We ran PBE+D3(BJ) on AlAuSe₂ in Pmn2₁ (uniaxial strain ε = -2.4% along [100]) and found that its energy relative to the unstrained cell is 3.172 meV/atom and its uniaxial stress, positive in tension is -1.808 GPa.

We ran RPBE on In₅CuS₄Se₄ in Cmm2 (remark: doubtful: it includes the strain energy of another functional's geometry) and found that its energy of formation is -0.47 eV per atom.

We ran TPSS on GaAlAs2 in Cm (+0.8% uniaxial strain along [100]) and found that its mean electron mass is 0.08 electron masses.

When a sheet of HfSeTe is calculated with HSEsol, the calculated smallest direct gap is 1.291 eV.

When ZnSiN₂ in P3m1 (uniaxial strain ε = -0.5% along [0001]) is calculated with GW (G0W0@LDA), the calculated band gap is 2.04 eV.

We ran DFT (PBEsol) on BiRuSr₂O₆ in Fm3̄m (remark: not the ground state) and found that its net moment is 0.30 μB per atom.

We ran DFT (PBEsol) on Zn₃S₂Se in P3m1 (P = 3 GPa) and found that its volume is 19.5 Å³ per atom.

When 3R beta-In₂Se₃ is calculated with PBE+D3(BJ), the density is 6.215 g/cm³, the mean distance to the nearest neighbour is 2.722 Å, the lattice constant a is 3.979 Å, the lattice constant c is 27.27 Å and the mean distance from the In site to its 6 nearest neighbours is 2.807 Å. Experimentally, it has a = 4.025, c = 28.762 Å (α (rhombohedral, R)). Experimentally, In2Se3 (orthorhombic) has a density of 5.67 g/cm³.

When CsPb4As3 in P4/mmm is calculated with DFT-LDA, the volume is 31.5 Å³ per atom.

We ran DFT-LDA on paraelectric hexagonal MnScO₃ and found that its net moment is 0.73 μB per atom.

We ran PET-OMAD-S (machine-learned potential) on VAlC₂ in P3m1 (ε_biax = -2% in the (0001) plane) and found that its energy relative to the unstrained cell is 12.46 meV/atom and its mean in-plane stress, positive in tension is -9.821 GPa.

When wurtzite GaP in P6₃mc (-2.4% axial strain along [0001] at fixed cross-section) is calculated with DFT (PBEsol) (remark: doubtful), the static permittivity is 12.1. Experimentally, unstrained GaP (zincblende, F-43m) has a static permittivity of 11.1 (298 K).

We ran PET-MAD-S 1.6 (machine-learned potential) on CsCl-type AlRu (uniaxial strain ε = -2.4% along [110]) (remark: without LO-TO splitting) and found that its top optical phonon is 346 cm⁻¹.

We ran r2SCAN meta-GGA on TiAl₂SrO₆ in R32 (P = 5 GPa) and found that its calculated band gap is 2.17 eV.

When VKRb₂F₆ in Fm3̄m (-3.6% axial strain along [111] at fixed cross-section) is calculated with DFT (PBE), the density of states within about 0.2 eV of the Fermi level is 0.748 states/eV per atom, the spin polarisation near the Fermi level is 100 %, the largest spin moment on one atom is 1.828 μB, the energy relative to the unstrained cell is 4.206 meV/atom and the uniaxial stress, positive in tension is -2.251 GPa.

We ran AM05 on CoFe₃B₄ in Imm2 (remark: doubtful: it includes the strain energy of another functional's geometry) and found that its energy of formation is -0.45 eV per atom.

When zinc-blende BP in F4̄3m (ε_biax = -3% in the (111) plane) is calculated with r2SCAN meta-GGA, the calculated band gap is 1.13 eV. Experimentally, unstrained BP (F-43m) has a band gap of 2.1 eV (indirect).

When HfSi3C2Ge2 in Amm2 (at 10 GPa) is calculated with DFT (PBEsol), the calculated band gap is 0.00 eV.

When Cr₄FePbO₈ in I4̄m2 is calculated with PBE+U, the net moment is 0.29 μB per atom.

We ran DFT (PBEsol) on ordered CuInS₁.₅Se₀.₅ in C2 (+1% axial strain along [010] at fixed cross-section) and found that its lowest optical phonon at the zone centre (negative if imaginary) is 67.40 cm⁻¹.

When AuGa3 in Fm-3m is calculated with r²SCAN+SOC (remark: doubtful: it includes the strain energy of another functional's geometry), the energy of formation is 0.09 eV per atom.

When ZrHf₂SiO₈ in I4̄m2 (ε_biax = -1.5% in the (001) plane) is calculated with DFT (PBEsol), the energy relative to the unstrained cell is 6.536 meV/atom and the mean in-plane stress, positive in tension is -5.725 GPa.

We ran PBE+D3(BJ) on TiS₂ in P3̄m1 (uniaxial strain ε = -1.2% along [11̄00]) and found that its lattice constant a is 3.331 Å, its lattice constant c is 5.533 Å, its density is 3.473 g/cm³, its mean distance to the nearest neighbour is 2.399 Å, its shortest distance from S to its first shell of neighbours is 2.399 Å and its longest distance from S to its first shell of neighbours is 2.409 Å. Measurements on unstrained TiS2 (C6, P-3m1) find a density of 3.27 g/cm³. Measurements on unstrained TiS2 (CdI2 type, P-3m1) find a = 3.41 Å.

When ordered In₀.₅Al₀.₅N in P3m1 (uniaxial strain ε = -3% along [0001]) is calculated with DFT (PBEsol), the calculated smallest direct gap is 0.831 eV. In the lab, In0.5Al0.5N (alloy, wurtzite, P63mc) shows an optical gap of 2.56 eV (film, sputtered on sapphire, degenerate n-type 10^20-10^21 cm-3, Burstein-Moss shifted).

When CoMnSi in P6₃/mmc is calculated with PET-OMat-S (machine-learned potential), the volume is 11.3 Å³ per atom. In experiments on CoMnSi (Pnma), the volume is 12.34 Å³/atom (diffraction).

We ran DFT (PBE) on Cu3Au-type Ir₃Sc and found that its elastic constant C44 is 166.0 GPa, its Poisson's ratio (Hill average) is 0.299, its longitudinal speed of sound in a polycrystal is 4.867 km/s, its transverse speed of sound in a polycrystal is 2.606 km/s and its elastic Debye temperature is 348.7 K.

When beta-SnSe in Cmcm is calculated with LDA (VWN) (remark: doubtful: it includes the strain energy of another functional's geometry), the energy relative to the Pnma structure is -0.08 meV/atom.

We ran rigid-ion Morse (force field) on stishovite (SiO2) in P42/mnm and found that its shear modulus (Hill average) is 144.5 GPa, its Young's modulus (Hill average) is 373.1 GPa, its elastic constant C11 is 458.1 GPa, its elastic constant C12 is 127.2 GPa, its elastic constant C13 is 247.6 GPa and its elastic constant C33 is 601.7 GPa. Experimentally, SiO2 (P42/mnm) has a shear modulus of 220 GPa (stishovite), a Young's modulus of 536.16 GPa (stishovite, 298 K, isotropic aggregate average from single-crystal elastic constants), a C11 of 466 GPa (stishovite, Brillouin scattering), a C12 of 211 GPa (stishovite (rutile structure), 298 K), a C13 of 203 GPa (stishovite (rutile structure), 298 K) and a C33 of 775 GPa (stishovite, Brillouin scattering).

We ran DFT (PBE) on Li2PdIn in F-43m (-2% uniaxial strain along [111]) and found that its volume is 16.3 Å³ per atom.

When SnTaZrSe₆ in P3m1 (uniaxial strain ε = +1% along [112̄0]) is calculated with DFT-LDA, the density of states within about 0.2 eV of the Fermi level is 0.306 states/eV per atom.

We ran PET-OMat-S+D3(BJ) (machine-learned potential) on ordered Mg₀.₅Hg₀.₅Cl₂ in P4̄m2 and found that its volume is 27.1 Å³ per atom.

We ran DFT (PBEsol) on PbAlLa in I4₁md and found that its density of states within about 0.2 eV of the Fermi level is 0.386 states/eV per atom.